Computed values

According to PBEsol, SrCd4S5 (space group R-3m, No. 166) has an atomic volume of 21.0 Å3/atom.
According to PET-OMat-S (machine-learned potential), TiSi (space group F-43m, No. 216) has an atomic volume of 24.3 Å3/atom.
According to rVV10, ScGe2InTe5 (space group P3m1, No. 156) (+0.5% biaxial strain in the (0001) plane) has an atomic volume of 30.5 Å3/atom.
At the MACE-MPA-0 (machine-learned potential) level, CoIr (space group P-3m1) shows an atomic volume of 13.1 Å3/atom.
At the PBE+U level, FeCr2PtO6 (space group Cmmm) shows an atomic volume of 11.1 Å3/atom.
According to PET-OMat-S+D3(BJ) (machine-learned potential), Cs2Li2SiO4 (space group P-1, No. 2) has an atomic volume of 15.9 Å3/atom.
At the PET-OMat-S (machine-learned potential) level, ordered Mg0.75Zn0.25O (space group Pm-3m, No. 221) (+1% biaxial strain in the (001) plane) shows an atomic volume of 9.9 Å3/atom.
When La2Zr2O7 (Fd-3m) is measured, the volume is 14.35 Å³/atom (diffraction). According to PBEsol, pyrochlore-type La2Zr2O7 has an atomic volume of 14.1 Å3/atom.